Simulation summary

According to MACE-MPA-0 (machine-learned potential), the (100) surface of OsO2 (P42/mnm) (4.5 Å film) has a surface energy of 1.6 J/m².
At the DFT (PBEsol) level, Mg₅O₆Zn (#12) shows a lattice constant a of 15.50 Å, a lattice constant b of 2.986 Å and a lattice constant c of 5.168 Å.
According to DFT (PBEsol), D023 ZrAl3 (I4/mmm) has a volume of 17 Å³ per atom. Experimentally, it has a volume of 17.28 Å³/atom (diffraction).
At the PBEsol+D3(BJ) level, the neutral Se vacancy (V_Se) (site 5 of 5) in SSe₅Sn₃ (#156) (36-atom simulation cell, with respect to the elemental phases) (remark: doubtful: it includes the strain energy of another functional's geometry) shows a formation energy of 1.5 eV.
According to DFT (PBEsol), a Ga dopant on a C site (Ga_C) (site 2 of 4) in C₄Ge₇Sn (#8) (25% Ga doping) has a lattice constant a of 13.80 Å, a lattice constant b of 3.526 Å, a lattice constant c of 8.958 Å, a mean distance from the doped site to its 4 nearest neighbours of 2.356 Å and a change in volume per atom of 9.924 %.
At the DFT (PBE) level, Fe substituting for Ni in Ni2AlO4 (I41/amd) (1 in 8) (remark: not the ground state; doubtful) shows a density of states within about 0.4 eV of the Fermi level of 0.456 states/eV per atom, a spin polarisation near the Fermi level of -8.37 %, a net spin moment of the cell of 3.264 μB and a largest spin moment on one atom of 3.641 μB.
At the DFT (PBE) level, the (100) surface plane of rutile tin dioxide (#136) (d_slab = 9.7 Å) shows a surface energy of 1.1 J/m².
According to DFT (PBE), scandium aluminate (ScAlO₃) (#155) (remark: doubtful: it includes the strain energy of another functional's geometry) has a formation energy of -3.2 eV per atom.